Simulation summary

Calculations on a Li substitutional on Hg in monoclinic HgZn2S3 [P21, No. 4] (1 in 4) with PBEsol yield a calculated width of the largest electronic gap close to E_F of 1.259 eV and a calculated ε(lowest unoccupied) − ε(highest occupied) of 0.000 eV.
Calculations on a neutral missing Cl atom (site 1 of 2) in rhombohedral LiAgPb2Cl6 [R3, No. 146] (40-atom cell) with HSE06 yield a calculated width of the largest electronic gap close to E_F of 1.923 eV, a calculated ε(lowest unoccupied) − ε(highest occupied) of 1.017 eV, a total spin magnetic moment of the cell of 1 Bohr magnetons and a highest spin magnetic moment among all atomic sites of 0.198 Bohr magnetons.
Calculations on a N substitutional on O (site 1 of 3) in rhombohedral CdO [R3m, No. 160] (1 in 12) with CAM-B3LYP (remark: doubtful: the moment doesn't fit the electron count, so bands are partly filled on this k-mesh) yield a calculated width of the largest electronic gap close to E_F of 0.326 eV, a calculated ε(lowest unoccupied) − ε(highest occupied) of 0.000 eV, a total spin magnetic moment of the cell of 1.25 Bohr magnetons and a highest spin magnetic moment among all atomic sites of 0.693 Bohr magnetons. Experimentally, undoped CdO (Fm-3m) has an optical gap of 2.3 eV (direct).
With HSE06, we obtain for a Ga substitutional on Ta in B-Ta2O5 [C2/c, No. 15] (25% Ga) a calculated width of the largest electronic gap close to E_F of 2.389 eV, a calculated ε(lowest unoccupied) − ε(highest occupied) of 2.389 eV, a total spin magnetic moment of the cell of 2 Bohr magnetons and a highest spin magnetic moment among all atomic sites of 0.809 Bohr magnetons. In experiments on undoped Ta2O5 (phase not stated), the band gap is 3.85 eV (crystalline).
Calculations on cubic Ba2UNiO6 [Fm-3m, No. 225] with HSE06 yield a calculated width of the largest electronic gap close to E_F of 3.110 eV, a calculated ε(lowest unoccupied) − ε(highest occupied) of 3.110 eV and a highest spin magnetic moment among all atomic sites of 1.695 Bohr magnetons.
With r2SCANh, we obtain for a H substitutional on O in reidite (ZrSiO4) [I41/a, No. 88] (1 in 16) a calculated width of the largest electronic gap close to E_F of 3.784 eV, a calculated ε(lowest unoccupied) − ε(highest occupied) of 1.334 eV, a total spin magnetic moment of the cell of 1 Bohr magnetons and a highest spin magnetic moment among all atomic sites of 0.280 Bohr magnetons. In the lab, undoped ZrSiO4 (I41/amd) shows a band gap of 7.1 eV (estimate from synchrotron-excited luminescence spectra).
With HSEsol, we obtain for Se substituting for O in cubic antiperovskite Ca3GeO [Pm-3m] (1 in 8) a calculated width of the largest electronic gap close to E_F of 0.562 eV and a calculated ε(lowest unoccupied) − ε(highest occupied) of 0.562 eV. As measured, Ca3GeO (Imma) has an optical gap of 0.8 eV (from a Tauc plot for a direct gap, at room temperature, by diffuse reflectance, on a pressed powder).
With LDA, we obtain for CsTlI4 [P21/c] a calculated width of the largest electronic gap close to E_F of 1.506 eV and a calculated ε(lowest unoccupied) − ε(highest occupied) of 0.950 eV.
Calculations on tetragonal Ag2MnI4 [P-42m, No. 111] with DD-RSH-CAM yield a calculated width of the largest electronic gap close to E_F of 4.062 eV, a calculated ε(lowest unoccupied) − ε(highest occupied) of 4.062 eV and a highest spin magnetic moment among all atomic sites of 4.639 Bohr magnetons.
With HSE06, we obtain for triclinic Rb2Ba3Cu2Sb2S10 [P-1, No. 2] a calculated width of the largest electronic gap close to E_F of 2.471 eV and a calculated ε(lowest unoccupied) − ε(highest occupied) of 2.471 eV.
With PBEsol+U, we obtain for a Sc substitutional on Ta in LiNbO3-type LiTaO3 (1 in 14) a calculated width of the largest electronic gap close to E_F of 3.300 eV and a calculated ε(lowest unoccupied) − ε(highest occupied) of 0.342 eV. In experiments on undoped LiTaO3 (R3c), the optical gap is 4.64 eV (single crystal, optical absorption).
With AM05, we obtain for Pb4Sn4Se3Te5 [Cm] a calculated width of the largest electronic gap close to E_F of 0.300 eV and a calculated ε(lowest unoccupied) − ε(highest occupied) of 0.300 eV.